Computed values

We ran PET-OMat-S (machine-learned potential) on calcium at the lanthanum position (CaLa) (20-fold site) in hexagonal lanthanum cobalt boride LaCo4B in No. 191 (1 of 6 replaced) and found that its substitution energy is 0.66 eV. We ran DFT (r2SCAN) on SrSn5 in Immm and found that its density of states within about 0.2 eV of the Fermi level is 0.434 states/eV per atom. When CoCu6 in R-3m is calculated with BEEF-vdW, the net magnetic moment is 0.22 μB per atom. We ran hybrid DFT (HSE06) on the (10-11) surface of V7W6 in R-3m (12.6 Å film) and found that its work function is 4.24 eV. When orthorhombic barium strontium gallium telluride BaSrGa4Te8 in No. 21 is calculated with DFT-PBEsol, the bulk modulus is 25 GPa. We ran DFT-PBEsol on the neutral molybdenum vacancy (VMo) (site 1 of 2) in hexagonal Mo-Ru-Co compound Mo2Ru3Co3 in No. 187 (cell size N_atoms = 24) and found that its density of states within about 0.4 eV of the Fermi level is 1.222 states/eV per atom, its spin polarisation near the Fermi level is -4.96 %, its net spin moment of the cell is 3.656 μB and its largest spin moment on one atom is 0.597 μB. When monoclinic Hf3TiS2Se4Te2 in No. 8 is calculated with vdW-DF-C09, the density of states within about 0.4 eV of the Fermi level is 0.254 states/eV per atom. When a (010)-oriented surface of monoclinic iron niobium oxide FeNb2O6 in No. 12 (3.7 Å slab) is calculated with DFT (r2SCAN), the ionization potential is 4.41 eV. We ran DFT-PBEsol on antimony at the tin position (SbSn) in tetragonal SnTiO3 (1 of 8 replaced) (remark: doubtful) and found that its net spin moment of the cell is 0.107 μB and its largest spin moment on one atom is 0.011 μB. We ran DFT-PBEsol on the (010) surface of CoNiB in Fdd2 (6.9 Å film) and found that its density of states within about 0.2 eV of the Fermi level is 1.028 states/eV per atom. We ran OFR2 on lutetium at the yttrium position (LuY) in rhombohedral yttrium tantalum nitride YTaN2 in No. 166 (1 of 7 replaced) and found that its density of states within about 0.4 eV of the Fermi level is 0.331 states/eV per atom. When a (101)-oriented surface of tetragonal Y-Ru-Ni compound Y5Ru4Ni in No. 123 (13.2 Å slab) is calculated with DFT-PBEsol, the work function is 3.29 eV. We ran HSE12s on a (100)-oriented surface of tetragonal lanthanum ruthenium germanide LaRu2Ge2 in No. 139 (8.5 Å slab) and found that its work function is 4.12 eV. We ran DFT-PBEsol on triclinic V4O2H7F in No. 1 and found that its transverse speed of sound in a polycrystal is 2.880 km/s and its elastic Debye temperature is 454.4 K. When a (110)-oriented surface of tetragonal Zr-Pt-Ga-Bi compound Zr2Pt2GaBi in No. 122 (6.7 Å slab) is calculated with DFT-PBEsol, the work function is 4.05 eV. We ran HSE12s on a (001)-oriented surface of monoclinic Fe-Pt-Pd compound Fe4Pt3Pd2 in No. 12 (7.7 Å slab) and found that its work function is 4.73 eV. When a (11-20)-oriented surface of rhombohedral Ca-Pd-Ag-Zn compound CaPdAgZn in No. 160 (6.6 Å slab) is calculated with hybrid DFT (HSE06), the theoretical band gap is 0.00 eV. We ran hybrid DFT (HSE06) on hexagonal Ca-Mg compound Ca3Mg4 in No. 176 and found that its theoretical band gap is 0.00 eV. When a neutral O interstitial in Sc2S3 in C2/c (30-atom cell) is calculated with DFT (r2SCAN), the theoretical widest gap near the Fermi level is 1.536 eV and the theoretical gap between filled and empty levels is 1.536 eV. As measured, undoped Sc2S3 (Fddd) has a band gap of 2.53 eV (powder, diffuse reflection spectroscopy). When a neutral He interstitial in LaRu2In2B in P4/mmm (24-atom cell, from the pure elements) is calculated with hybrid DFT (HSE06) (remark: doubtful: it includes the strain energy of another functional's geometry), the formation energy is 1.88 eV. We ran SevenNet-0 (machine-learned potential) on lead at the rhodium position (PbRh) in A15 Nb3Rh (1 of 8 replaced) and found that its substitution energy is 1.97 eV. When potassium at the barium position (KBa) in tetragonal barium lanthanum titanium oxide BaLaTi2O5 in No. 123 (1 of 4 replaced) is calculated with hybrid DFT (HSE06), the substitution energy is 0.85 eV. We ran rVV10 on trigonal CoTeS in No. 156 and found that its formation energy is -0.27 eV per atom. When a (001)-oriented surface of D0a MoNi3 (13.2 Å slab) is calculated with OFR2, the density of states within about 0.2 eV of the Fermi level is 0.797 states/eV per atom.